Calculated properties

Task: estimate the DFT-LDA result for Ta (Im3̄m, no. 229).
Answer: volume 17 Å³/atom
As measured, it has a volume of 18.01 Å³/atom (diffraction).

Task: estimate the DFT (PBE) result for the Ga₂PAs(112̄0) surface (P3m1, no. 156) (film thickness 5.9 Å).
Answer: ionization energy 5.4 eV

Q: What does DFT (PBE) give for an atomically thin sheet of WMoS₃Se (Cm, no. 8) (2 layers thick)?
A: The theoretical smallest direct gap is 1.334 eV.

Q: What does DFT (PBE) give for the hexagonal ZnS(112̄0) surface (film thickness 5.7 Å) (remark: doubtful: it includes the strain energy of another functional's geometry)?
A: The surface energy is 0.4 J/m2.

Q: What does DFT (PBEsol) give for PtPdSi (I4̄m2, no. 119)?
A: The formation energy is -0.7 eV/atom.

Q: What does DFT (PBE) give for a neutral aluminum-site vacancy (V_Al) in InAlO₃ (C2/m, no. 12) (supercell size: 30 atoms)?
A: The net spin moment of the cell is 3.001 μB and the largest spin moment on one atom is 0.588 μB.

Task: estimate the r2SCAN+rVV10 result for an atomically thin sheet of molysite (FeCl₃) (R3̄, no. 148) (3 layers thick) (remark: not the ground state).
Answer: largest spin moment on one atom 3.994 μB

Q: What does DFT (PBE) give for the (11-20) surface of BaSi2 (P6/mmm) (12.3 Å film)?
A: The work function is 3.0 eV.

Task: estimate the DFT (PBE) result for the Pb₄SnSeTe₄(100) surface (Imm2, no. 44) (film thickness 6.9 Å).
Answer: mean distance to the nearest neighbour 3.124 Å, distance between the film's outermost nuclei 4.613 Å and shortest distance between two atoms 2.879 Å

Task: estimate the RPBE result for La₃TiAl₂O₉ (P3̄m1, no. 164) (remark: doubtful).
Answer: density of states within about 0.4 eV of the Fermi level 0.275 states/eV per atom and spin polarisation near the Fermi level 65.22 %

Task: estimate the DFT-LDA result for a carbon-for-nitrogen substitution (C_N) (site 2 of 6) in InGa₅N₆ (P3m1, no. 156) (16.7% C doping).
Answer: theoretical gap between filled and empty levels 0.000 eV and theoretical widest gap near the Fermi level 0.214 eV

Q: What does MACE-MPA-0 (machine-learned potential) give for CdMg3Zn2O6 (P1)?
A: The shear modulus (Hill average) is 35.41 GPa, the Young's modulus (Hill average) is 95.75 GPa, the highest zone-centre vibration of the computed cell is 534.6 cm⁻¹ and the energy of mixing from CdZn5O6 and CdMg5O6 in the R3 structure is -3.644 meV/atom.

Task: estimate the DFT (PBEsol) result for SnSi₃C₄ (P4̄3m, no. 215).
Answer: mean electron effective mass 0.60 m_e

Q: What does DFT (PBEsol) give for the Sc₂AlN₃(001) surface (Immm, no. 71) (film thickness 9.2 Å)?
A: The surface energy is 2.8 J/m2.

Task: estimate the DFT (PBE) result for Si substituting for B in a sheet of BP (1 in 16).
Answer: lattice constant a 3.230 Å, height between the outermost atoms 1.111 Å, mean distance from the doped site to its 3 nearest neighbours 2.216 Å and change in area per atom 0.923 %

Task: estimate the LAK result for a lead-for-lithium substitution (Pb_Li) (6-fold site) in alpha-Li₃N (1 of 24 replaced) (remark: doubtful: it includes the strain energy of another functional's geometry).
Answer: substitution energy 3.2 eV